Al₂CuLiO₄ (space group R3̄m), superlattice with a 2 + 2 repeat
functional: HSE06
calculated energy gap: 3.28 eV

zinc hexafluorostannate (space group R3̄), +3% biaxial strain parallel to (0001), zero out-of-plane strain
functional: LDA
calculated energy gap: 3.70 eV

CsLiZrF6 (space group P312)
functional: DSH
calculated energy gap: 13.20 eV

B₂PAs (space group Pmc2₁)
functional: r2SCAN
calculated energy gap: 1.01 eV

ZnCs₄P₂ (space group R3̄m), -1.6% (0001) biaxial strain
functional: PBEsol+D3(BJ)
calculated energy gap: 0.85 eV

AgSrSCl (space group P4/nmm), +2.4% [001] uniaxial strain, lateral dimensions fixed
functional: PBEsol
calculated energy gap: 1.14 eV

CdPt₄Ba (space group F4̄3m)
functional: PBEsol
calculated energy gap: 0.00 eV

In₂ScGaN₄ (space group Cm), -2% (100) biaxial strain
functional: DD-r2SCANH
calculated energy gap: 2.54 eV

CuAu-ordered GaAlN2 (space group P-4m2)
functional: HSE06
calculated energy gap: 4.18 eV

silicon monophosphide (space group R3m)
functional: HSE06+D3(BJ)
calculated energy gap: 0.84 eV
experiment: SiP (Cmc21): band gap = 1.71 eV

CuNiSb₂ (space group P3̄m1)
functional: PBEsol
calculated energy gap: 0.00 eV

SnS2 (space group R-3m), +4.5% uniaxial strain along [1-100]
functional: PBEsol0
calculated energy gap: 2.50 eV
experiment: SnS2 (P-3m1): band gap = 2.2 eV (n-type)

ZnHgS₂ (space group P3m1)
functional: GW (G0W0@PBE)
calculated energy gap: 1.09 eV

Au₃Li₂CsBr₆ (space group C2/m)
functional: HSE06
calculated energy gap: 3.81 eV

ScSbO₄ (space group Cmmm), +1.6% [010] uniaxial strain, lateral dimensions fixed
functional: RS-DDH
calculated energy gap: 3.85 eV

Pt₅Ir (space group C2/m)
functional: r2SCAN
calculated energy gap: 0.00 eV

MgCd2S3 (space group P-3m1), -1.5% biaxial strain in the (0001) plane
functional: r2SCANh
calculated energy gap: 1.95 eV

TiBaP₂S₈ (space group P3̄), +4.5% biaxial strain parallel to (0001), zero out-of-plane strain
functional: HSE06
calculated energy gap: 1.55 eV

Cu2ZnSnSe3Te (space group Cm), +1.2% biaxial strain in the (001) plane
functional: HSE06
remark: doubtful
calculated energy gap: 0.56 eV

Zn₂Zr₇HfMg₂ (space group I4mm)
functional: r2SCAN
calculated energy gap: 0.00 eV

Sc₂PBi (space group P6₃/mmc), +1% (112̄0) biaxial strain
functional: HSE06
calculated energy gap: 0.00 eV

Ca2GaSn (space group P4/mmm)
functional: OFR2
calculated energy gap: 0.00 eV

NiRu₂Mo (space group P6̄m2), under an applied pressure of 3 GPa
functional: HSEsol
calculated energy gap: 0.00 eV

AlHf₂ (space group P6₃/mmc)
functional: LAK
calculated energy gap: 0.00 eV

sodium lanthanum oxide (space group R3m)
functional: HSE06
calculated energy gap: 4.95 eV

strontium metavanadate (space group C2/m), +0.8% (010) biaxial strain
functional: WC
calculated energy gap: 2.61 eV

P₄SeS (space group P1̄)
functional: MS0
calculated energy gap: 0.98 eV

lanthanum oxide bromide (space group P4/nmm), under an applied pressure of 0.5 GPa
functional: M06-2X
calculated energy gap: 7.95 eV
experiment: LaOBr (P4/nmm) at ambient pressure: band gap = 5.35 eV (powder, diffuse reflectance)

NiIrZrCd (space group F4̄3m)
functional: optB86b-vdW
calculated energy gap: 0.00 eV

Ge₂Y₂S₅ (space group P3̄m1), cell parameters taken from Ge₂Bi₂S₅
functional: DD-r2SCANH
calculated energy gap: 1.58 eV

Zn₂Mg₃Te₅ (space group I4̄m2), +2.25% uniaxial deformation along [001]
functional: HSE06
calculated energy gap: 2.59 eV

SnHfO₄ (space group P2₁/c)
functional: LDA
calculated energy gap: 2.52 eV